First-principles data

At the r2SCAN level, ScB4 (P4/mbm) shows a V/N of 9.4 Å³/atom.

At the r2SCAN level, AsMgNTh (P3m1, #156) shows a V/N of 20.7 Å³/atom.

At the r2SCAN level, HgLi2 (P6_222, #180) shows a V/N of 17.4 Å³/atom.

At the r2SCAN level, BeRuSi (I4mm, #107) shows a V/N of 11.1 Å³/atom.

At the r2SCAN+rVV10 level, Bi2Cs3In (Ibam, #72) shows a V/N of 48.4 Å³/atom.

According to r2SCAN, GeHfTe (P4/nmm, #129) has a V/N of 23.8 Å³/atom. In experiments on it, the volume is 21.22 Å³/atom (diffraction).

According to r2SCAN+rVV10, Cr2H3NaO10Zn2 (C2/m, #12) has a V/N of 10.4 Å³/atom.

According to r2SCAN, BaThO3 (Pm-3m) has a V/N of 19.1 Å³/atom. In experiments on it, the volume is 17.98 Å³/atom (diffraction).